Simulation summary

Task: estimate the SevenNet-0 (machine-learned potential) result for KCaLuH6 (P-6m2).
Answer: atomic volume 12.0 Å^3/atom

Q: What does vdW-DF-cx give for hcp cadmium?
A: The atomic volume is 21.1 Å^3/atom.
Experimentally, Cd (P63/mmc) has a volume of 21.59 Å³/atom (diffraction).